crystal & symmetry & system & experiment & theory & remark & average volume per atom [Å³ per atom] \\
\hline
ordered Ga$_{0.5}$In$_{0.5}$Sb$_{0.5}$As$_{0.5}$ & Pmm2, orthorhombic & - & - & MACE-MPA-0 (machine-learned potential) & - & 29.8 \\
CoMoNi$_2$Si$_4$W & C2, monoclinic & - & - & BEEF-vdW & - & 14.3 \\
ordered Sn$_{0.5}$Ge$_{0.5}$ & P6$_3$/mmc, hexagonal & - & - & r²SCAN & - & 24.1 \\
BrLaSe & Pnma, orthorhombic & - & - & GGA-PBEsol & - & 26.4 \\
beta-Br$_3$CsPb & - & +2.4% biaxial strain in the (001) plane & unstrained Br3CsPb (Pnma): volume 39.66 Å³/atom (293 K, diffraction) & r²SCAN & - & 42.3 \\
C$_{10}$H$_6$Cl$_2$N$_2$S$_2$ & P$\bar{1}$, triclinic & at 2 GPa & C10H6Cl2N2S2 (P-1) at ambient pressure: volume 12.72 Å³/atom (153 K, diffraction) & r²SCAN+D3(BJ)-ATM & - & 11.1 \\
strontium calcium gallium phosphide (Sr$_2$CaGa$_2$P$_4$) & P1, triclinic & +0.5% uniaxial strain along [100] & - & r²SCAN & - & 24.1 \\
C$_6$H$_5$I$_2$N & P2$_1$2$_1$2$_1$, orthorhombic & -1% biaxial strain in the (010) plane & unstrained C6H5I2N (P212121): volume 14.58 Å³/atom (200 K, diffraction) & CHGNet 0.3.0+D3(BJ) (machine-learned potential) & - & 14.1 \\
C$_{14}$H$_{16}$Ag$_2$N$_6$O$_8$ & P$\bar{1}$, triclinic & at 2 GPa & C14H16Ag2N6O8 (P-1) at ambient pressure: volume 10.18 Å³/atom (153 K, diffraction) & LDA & - & 8.5 \\
iron phosphide (FeP) & I4/mmm, tetragonal & - & FeP (Pna21): volume 11.65 Å³/atom (diffraction) & LDA & - & 12.0 \\
Pb$_3$S$_2$Te & C2/c, monoclinic & - & - & r²SCAN & - & 29.4 \\
TiNbO4 & I-4m2 & - & - & LDA & doubtful & 11.8 \\
Ca2TiSnPN3 & Pm & -1.2% biaxial strain in the (001) plane & - & r²SCAN & - & 14.7 \\
BiGe$_2$Pd$_8$ & C2/m, monoclinic & - & - & r²SCAN & - & 16.1 \\
AuLa$_3$N$_3$ & P4/mmm, no. 123 & - & - & SOGGA & - & 17.7 \\
zinc tantalum vanadium oxide (ZnTaVO$_6$) & Cm, monoclinic & - & - & r²SCAN-L & - & 11.7 \\